YCu7O12 [Im-3]; r²SCAN; cell volume per atom: 9.4 Å^3/atom
BiO2 [Fm-3m]; r²SCAN; cell volume per atom: 13.5 Å^3/atom [experimental value: BiO2 (P21/m): volume = 23.80 Å³/atom (298 K, diffraction)]
monoclinic GeC4F3 [P2], spin-unpolarized; r2SCAN+rVV10; cell volume per atom: 11.9 Å^3/atom
rhombohedral LuTlO2 [R-3m]; r2SCAN+rVV10; cell volume per atom: 16.0 Å^3/atom